Q: What does rev-vdW-DF2 give for CdBi2S4 (space group R-3m) (+1.5% uniaxial strain along [1-100])?
A: The hole conductivity effective mass (directional harmonic mean) is 0.877 m_e, the E_strain is 1.129 meV/atom and the uniaxial stress (+ tensile, − compressive) is 1.036 GPa.

Q: What does PBEsol give for MgCu2SiSe4 (space group Pmn21) (+4.5% biaxial strain in the (010) plane)?
A: The hole conductivity effective mass (directional harmonic mean) is 0.666 m_e, the E_strain is 28.04 meV/atom and the average in-plane stress (tensile positive) is 4.581 GPa.

Q: What does r2SCAN give for Sc2SSe2 (space group C2/m)?
A: The hole conductivity effective mass (directional harmonic mean) is 0.435 m_e.

Task: estimate the PBEsol result for cuprite (Cu2O).
Answer: hole conductivity effective mass (directional harmonic mean) 0.325 m_e
Experimentally, Cu2O (Pn-3m) has a hole mass of 0.58 m_e (cuprite).

Q: What does r2SCAN give for C8H32N4O16P4 (space group I-4) (at 4 GPa)?
A: The hole conductivity effective mass (directional harmonic mean) is 5.608 m_e.

Task: estimate the r2SCAN result for La3TiO4Cl5 (space group Pnma) (-3% biaxial strain in the (100) plane).
Answer: hole conductivity effective mass (directional harmonic mean) 0.942 m_e, E_strain 15.06 meV/atom and average in-plane stress (tensile positive) -4.250 GPa

Q: What does MS2 give for Ga2Se2Te (space group I41md) (+0.5% biaxial strain in the (100) plane)?
A: The hole conductivity effective mass (directional harmonic mean) is 0.482 m_e, the E_strain is 0.193 meV/atom and the average in-plane stress (tensile positive) is 0.273 GPa.

Q: What does r2SCAN+D3(BJ) give for C6H6S6 (space group P21/c) (at 4.5 GPa) (remark: doubtful)?
A: The hole conductivity effective mass (directional harmonic mean) is 2.024 m_e.

Q: What does r2SCAN give for CsKInBi (space group R3m) (at 0.5 GPa)?
A: The hole conductivity effective mass (directional harmonic mean) is 0.654 m_e.

Q: What does r2SCAN+D3(BJ) give for C16H11IS (space group P1) (remark: doubtful)?
A: The hole conductivity effective mass (directional harmonic mean) is 5.992 m_e.

Task: estimate the r2SCAN result for Mg3GeZn3O7 (space group R3m) (on the lattice of Mg3CdZn3O7).
Answer: hole conductivity effective mass (directional harmonic mean) 2.781 m_e

Q: What does PBEsol give for AuAlTiSe4 (space group I-4)?
A: The hole conductivity effective mass (directional harmonic mean) is 0.618 m_e and the median optical transition energy is 2.657 eV.

Q: What does GLLB-SC give for PbCd2S3 (space group P3m1) (remark: doubtful)?
A: The hole conductivity effective mass (directional harmonic mean) is 1.545 m_e.

Task: estimate the HSE06 result for SrLa2SnO6 (space group R3) (-1% biaxial strain in the (0001) plane) (remark: doubtful).
Answer: hole conductivity effective mass (directional harmonic mean) 1.780 m_e

Task: estimate the PBEsol+D3(BJ) result for Li2GeTe3 (space group Cm) (Cm order).
Answer: hole conductivity effective mass (directional harmonic mean) 0.733 m_e

Task: estimate the HISS result for Sr2Se3 (space group P-1) (remark: doubtful).
Answer: hole conductivity effective mass (directional harmonic mean) 0.778 m_e

Task: estimate the HSE06 result for Li2MgSiS4 (space group I-4) (+2% biaxial strain in the (001) plane) (remark: doubtful).
Answer: hole conductivity effective mass (directional harmonic mean) 1.209 m_e

Q: What does LDA give for C12H28NiP2Se4 (space group P21/c) (at 4.5 GPa) (remark: doubtful)?
A: The hole conductivity effective mass (directional harmonic mean) is 8.419 m_e.

Q: What does r2SCAN give for Mg3Hg2Se5 (space group R3m)?
A: The hole conductivity effective mass (directional harmonic mean) is 0.217 m_e.

Task: estimate the HISS result for C2H7N3O2 (space group P-1) (at 3 GPa) (remark: doubtful).
Answer: hole conductivity effective mass (directional harmonic mean) 2.550 m_e

Q: What does mBJ give for lonsdaleite Si (+1.5% shear strain between [11-20] and [0001])?
A: The hole conductivity effective mass (directional harmonic mean) is 0.306 m_e.
When unstrained Si (Fd-3m) is measured, the hole mass is 0.52 m_e.

Q: What does PBEsol give for BaZrSn2O6 (space group P4mm) (remark: doubtful)?
A: The hole conductivity effective mass (directional harmonic mean) is 1.851 m_e.

Q: What does rVV10 give for C27H22N2O (space group P-1) (at 3 GPa)?
A: The hole conductivity effective mass (directional harmonic mean) is 2.025 m_e.

Q: What does rVV10 give for C4H12Br4FeAs (space group F-43m) (at 3 GPa)?
A: The hole conductivity effective mass (directional harmonic mean) is 0.795 m_e and the max. atomic spin moment m_s is 3.626 Bohr magnetons.

Task: estimate the rev-vdW-DF2 result for eriochalcite (H4CuO2Cl2) (at 5 GPa) (remark: doubtful).
Answer: hole conductivity effective mass (directional harmonic mean) 1.687 m_e

Q: What does r2SCAN give for CaPb2Zr3O9 (space group Cmmm) (at 4.5 GPa)?
A: The hole conductivity effective mass (directional harmonic mean) is 1.662 m_e.

Q: What does PBEsol give for BiAlBr6 (space group R-3) (remark: doubtful)?
A: The hole conductivity effective mass (directional harmonic mean) is 2.144 m_e.

Task: estimate the vdW-DF-cx result for HfTi2S6 (space group C2/m) (on the lattice of HfZr2S6).
Answer: hole conductivity effective mass (directional harmonic mean) 0.771 m_e

Q: What does mTASK give for Cs2HgS2 (space group C2/m)?
A: The hole conductivity effective mass (directional harmonic mean) is 1.295 m_e.

Q: What does PBEsol give for In2ScB2N5 (space group R3m) (on the lattice of In2GaB2N5) (remark: doubtful)?
A: The hole conductivity effective mass (directional harmonic mean) is 0.635 m_e.

Q: What does HSE06 give for Ba2SiSSe3 (space group P21/m) (remark: doubtful)?
A: The hole conductivity effective mass (directional harmonic mean) is 0.514 m_e.

Task: estimate the TASK result for YHfNO2 (space group I212121) (at 5 GPa).
Answer: hole conductivity effective mass (directional harmonic mean) 1.008 m_e